Simulation summary

Q: What does r2SCAN meta-GGA give for YPt3H3 (space group P63/mmc)?
A: The E_f is -0.50 eV per atom.

Q: What does DFT-LDA give for Nb2OsIrSn2 (space group R3m)?
A: The E_f is -0.27 eV per atom.

Q: What does r2SCAN+rVV10 give for adamite (Zn₂(AsO₄)(OH))?
A: The E_f is -1.52 eV per atom.
Experimentally, it has a formation enthalpy of -1402 kJ/mol (powder, 298.15 K, acid-solution calorimetry in 5 N HCl).

Task: estimate the r2SCAN meta-GGA result for In(SH)S (space group #11).
Answer: E_f -0.51 eV per atom